r2SCAN run on Cr2SnGe (P21/m) finished: average volume per atom = 18 Å³/atom
r2SCAN run on FeTe2 (Pa-3) finished: average volume per atom = 25 Å³/atom; vs measured: FeTe2 (Pnnm): volume = 21.44 Å³/atom (diffraction)
r2SCAN run on Cu2TiO4 (P2) finished: average volume per atom = 11 Å³/atom
r2SCAN run on La2CoAs4 (Pm) finished: average volume per atom = 23 Å³/atom
r2SCAN run on Fe9Sn (Cmmm) finished: average volume per atom = 13 Å³/atom
r2SCAN run on Ta2FeAl3 (P63/mmc) finished: average volume per atom = 15 Å³/atom
r2SCAN run on BeCN2 (Pnma) finished: average volume per atom = 8 Å³/atom
r2SCAN run on Ta6Mo12Ga5AlB24 (Pmmm) finished: average volume per atom = 10 Å³/atom
r2SCAN run on CaZnHf2N4 (Cm) finished: average volume per atom = 12 Å³/atom
r²SCAN+rVV10 run on Zn3NiTe5 (P1) finished: average volume per atom = 27 Å³/atom
r²SCAN+rVV10 run on FeBi (P6/mmm) finished: average volume per atom = 21 Å³/atom
r²SCAN+rVV10 run on Cd4MnTeSe4 (I-4) finished: average volume per atom = 29 Å³/atom
r2SCAN run on Co2GaB (Amm2) finished: average volume per atom = 10 Å³/atom
r2SCAN run on Sr7Fe2Al2Ti4As2O17 (I4/mmm) finished: average volume per atom = 13 Å³/atom
r2SCAN run on HfSn3 (C222) finished: average volume per atom = 24 Å³/atom
r²SCAN+rVV10 run on ZnBeTe2 (P-4m2) finished: average volume per atom = 25 Å³/atom